At the GGA-PBE level, the point defect P_C in Nb2W3C2N3 [P-6m2] (site fraction 1/8) shows a cell parameter a of 2.959 Å, a lattice parameter c of 14.46 Å, an average distance from the dopant site to its 6 nearest neighbors of 2.345 Å and a relative change in volume per atom of 2.091 %.
In the lab, YNiBi (F-43m) shows a = 6.408 Å (powder XRD). At the GGA-PBEsol level, half-Heusler YNiBi shows a cell parameter a of 6.389 Å.
According to GGA-PBEsol, the point defect O_As (site 2 of 4) in Ge3As4 [P31c] (site fraction 1/16) has a cell parameter a of 10.23 Å, a lattice parameter c of 7.429 Å, an average distance from the dopant site to its 3 nearest neighbors of 1.982 Å and a relative change in volume per atom of -0.997 %.
Experimentally, SrHfO3 (Pm-3m) has a = 4.08 Å (perovskite, cubic perovskite cell). Experimentally, SrHfO3 (perovskite) has a density of 7.74 g/cm³ (from unit-cell volume). According to GGA-PBEsol, cubic SrHfO3 [Pm-3m] has a cell parameter a of 4.096 Å, a D_calc of 7.590 g/cm³, a mean nearest-neighbor separation of 2.218 Å and an average distance from Hf to its 6 nearest neighbors of 2.048 Å.
At the r²SCAN level, InGaAlSb3 [P3m1] shows a cell parameter a of 4.448 Å and a lattice parameter c of 10.91 Å.
According to DFT-LDA, the point defect Ga_Ge (site 1 of 4) in CoPd2NiGe4 [Pm] (x_Ga = 12.5%) has a cell parameter a of 5.524 Å, a lattice parameter b of 3.342 Å, a lattice parameter c of 6.057 Å, an average distance from the dopant site to its 8 nearest neighbors of 2.564 Å and a relative change in volume per atom of -0.279 %.
At the GGA-PBE level, In4Sn [C2/m] shows a cell parameter a of 5.611 Å, a lattice parameter b of 3.536 Å, a lattice parameter c of 13.66 Å, a D_calc of 7.083 g/cm³, a mean nearest-neighbor separation of 3.299 Å and a conventional-cell β of 90.94 °.
According to GGA-PBEsol, Sr2Ca2SiGe [Pmn21] has a cell parameter a of 4.900 Å, a lattice parameter b of 8.008 Å, a lattice parameter c of 9.045 Å, a D_calc of 3.332 g/cm³, a mean nearest-neighbor separation of 3.094 Å and a shortest interatomic distance of 3.015 Å.